DFT (PBEsol) run on Ca2OsH6 [Fm-3m] finished: enthalpy of formation = -0.66 eV/atom
PBE+D3(BJ) run on Al2B2P3N [Imm2, #44] finished: mean atomic volume = 15.4 Å3/atom
DFT (PBE) run on Fe3Ni2 [R-3m] (remark: doubtful: it includes the strain energy of another functional's geometry) finished: enthalpy of formation = 0.06 eV/atom
SevenNet-0 (machine-learned potential) run on ordered In0.75Ga0.25Se [P3m1, #156], neutral indium vacancy (site 3 of 3), 32-atom cell, μ_i = μ_i(pure element) (remark: doubtful: it includes the strain energy of another functional's geometry) finished: formation enthalpy = 1.54 eV
DFT-LDA run on AgCuAl6 [P4/mmm, #123], zinc-for-copper substitution, substitution level 1/4 finished: substitution energy = 0.15 eV
DFT-LDA run on RuNiAl2 [P4/mmm], (110) surface, 8.4 Å film finished: E_vac − E_F = 4.90 eV
MACE-MPA-0 (machine-learned potential) run on ordered W0.5Mo0.5Si2 [C2/m, #12] finished: mean atomic volume = 13.5 Å3/atom
DFT (PBE) run on Li2NbBiO6 [R-3, #148], (11-20) facet, 5.2-Å-thick slab finished: electron affinity χ = 5.47 eV
PET-MAD-S 1.6+D3(BJ) (machine-learned potential) run on HfSiC2 [P3m1, #156], (11-20) facet, 6.6-Å-thick slab finished: surface energy γ = 1.97 J/m2
DFT (PBEsol) run on grattarolaite (Fe3PO7), neutral oxygen vacancy (2-fold site), simulation box of 33 atoms (remark: not the ground state) finished: cell spin magnetic moment = 43 μB, max. atomic spin moment m_s = 4.013 μB
SCAN run on α-CaH2, (0 1 0) facet, 3.5-Å-thick slab finished: electron affinity χ = 1.68 eV
DFT (PBEsol) run on half-Heusler VCoSb, neutral antimony vacancy, simulation box of 24 atoms finished: cell spin magnetic moment = 2.817 μB, max. atomic spin moment m_s = 1.647 μB
DFT (PBE) run on ordered Hf0.5Zr0.5S2 [P2_1/m, #11], (0 1 0) facet, 7.5-Å-thick slab (remark: doubtful: it includes the strain energy of another functional's geometry) finished: surface energy γ = 0.66 J/m2
DFT (PBE) run on Ag2ZnSnO4 [C2/m] finished: wavenumber of the lowest-lying optical phonon at the Brillouin zone centre (negative if imaginary) = 64.72 1/cm
DFT-LDA run on ordered Ga0.25Al0.75As [P-3m1, #164] finished: N(E) within ~0.4 eV of E_F = 0.313 states/eV per atom
HSE06@PBE run on Ga3PAs2 [P6_3mc, #186], (10-10) facet, 6.8-Å-thick slab finished: valence band maximum below the vacuum level = 5.37 eV
MACE-MPA-0+D3(BJ) (machine-learned potential) run on zinc-blende AlAs [F-43m, #216], neutral aluminum vacancy, supercell of 32 atoms, under aluminum-rich conditions finished: formation enthalpy = 3.51 eV
DFT (r2SCAN) run on Ni2In3 [P-3m1], (10-10) surface, 11.3 Å film finished: E_vac − E_F = 4.47 eV
PET-MAD-S 1.6 (machine-learned potential) run on Li2CuAlAs2 [R3m, #160] finished: K_0 = 42 GPa
PET-MAD-S 1.6 (machine-learned potential) run on ordered Ta0.5Nb0.5C [P-6m2, #187] finished: mean atomic volume = 13.1 Å3/atom
DFT (PBEsol) run on CaAuAs [P6_3/mmc, #194], neutral arsenic vacancy, simulation box of 24 atoms (remark: doubtful: the moment doesn't fit the electron count, so bands are partly filled on this k-mesh) finished: cell spin magnetic moment = 0.555 μB, max. atomic spin moment m_s = 0.021 μB
DFT (PBE) run on La2CoRuO6 [P2_1/c, #14] finished: a-axis length = 5.550 angstrom, length of lattice vector b = 5.748 angstrom, c-axis length = 9.620 angstrom, ρ = 7.063 g cm⁻³, mean nearest-neighbor separation = 2.102 angstrom, conventional unit cell angle β = 125.1 deg; vs expt.: a = 5.572, b = 5.629 Å (neutron powder diffraction, on the paper's own axes)
PBE+D3(BJ) run on Pt3Se4Te2 [P3m1, #156] finished: a-axis length = 3.874 angstrom, c-axis length = 14.56 angstrom, ρ = 10.15 g cm⁻³, mean nearest-neighbor separation = 2.581 angstrom, average interlayer spacing = 14.56 angstrom
DFT (PBE) run on cubic BAs [F-43m, #216], (1 1 0) facet, 5.1-Å-thick slab finished: mean nearest-neighbor separation = 2.051 angstrom, z_max − z_min of the slab's atomic positions = 3.792 angstrom, shortest interatomic distance = 2.037 angstrom
vdW-DF-cx run on Mo2SSe3 [P3m1] finished: calculated width of the largest electronic gap close to E_F = 0.697 eV, calculated energy gap between occupied and unoccupied states = 0.697 eV
DFT (PBEsol) run on Fe2CoAl [P4/mmm], (110) surface, 3.9 Å film finished: mean nearest-neighbor separation = 2.358 angstrom, z_max − z_min of the slab's atomic positions = 2.390 angstrom, shortest interatomic distance = 2.298 angstrom
DFT-LDA run on Li6Cl4IBr [Cmmm, #65] finished: mean atomic volume = 18.0 Å3/atom
DFT (PBE) run on Ti2AlSi3 [Amm2, #38], (0 1 0) facet, 7.2-Å-thick slab (remark: doubtful: it includes the strain energy of another functional's geometry) finished: surface energy γ = 2.08 J/m2
revTPSS run on Mo6MnFeAl4 [I4mm, #107] finished: N(E) within ~0.4 eV of E_F = 0.694 states/eV per atom, spin polarization around the Fermi energy = 1.53 %, max. atomic spin moment m_s = 1.254 μB
DFT (r2SCAN) run on rutile MgF2 [P42/mnm], neutral F vacancy, 24-atom cell finished: cell spin magnetic moment = 1 μB, max. atomic spin moment m_s = 0.019 μB
DFT (PBEsol) run on ordered Cd0.4Zn0.6S0.6Se0.4 [R3m, #160], (11-20) facet, 4.0-Å-thick slab finished: electron affinity χ = 3.55 eV
DFT (PBEsol) run on MgSnN2 [P3m1, #156], (11-20) facet, 6.8-Å-thick slab finished: electron affinity χ = 4.74 eV